DFT results

## W2IrCu (Cmmm)
r²SCAN results
volume per atom: 14.4 Å³ per atom

## Ti2MoAlN2 (Imm2), at 4 GPa
PET-MAD-S 1.6 (machine-learned potential) results
volume per atom: 11.7 Å³ per atom

## orthorhombic Ca2Pd2Cu (Immm)
PET-OMAD-S (machine-learned potential) results
volume per atom: 20.0 Å³ per atom

## cubic calcium metagermanate perovskite
AFQMC results
volume per atom: 10.4 Å³ per atom
experiment: CaGeO3 (Pnma): volume 10.32 Å³/atom (diffraction)

## triclinic Mg4Hg2Te3S3 (P1)
r²SCAN results
volume per atom: 28.7 Å³ per atom

## Ca2Ag2SeTeF2 (P4mm)
vdW-DF3-opt2 results
volume per atom: 19.2 Å³ per atom

## RuPSe (P21/c), +0.75% biaxial strain in the (001) plane
BLYP results
volume per atom: 18.3 Å³ per atom

## tetragonal WTa2Pt (P4/mmm)
r²SCAN results
volume per atom: 16.7 Å³ per atom

## 2H-gallium phosphide, +1.6% uniaxial strain along [11-20]
GGA-PBEsol results
volume per atom: 20.2 Å³ per atom
experiment: unstrained GaP (F-43m): volume 20.24 Å³/atom (diffraction)

## trigonal TiTa2W3N6 (P3m1)
PET-OMat-S (machine-learned potential) results
volume per atom: 10.5 Å³ per atom

## beta-silicon nitride, +0.5% biaxial strain in the (0001) plane
DFT-LDA results
volume per atom: 10.3 Å³ per atom
experiment: unstrained Si3N4 (P63/m): volume 10.39 Å³/atom (150 K, diffraction)

## GaGeSb (P-3m1)
HSE results
volume per atom: 27.1 Å³ per atom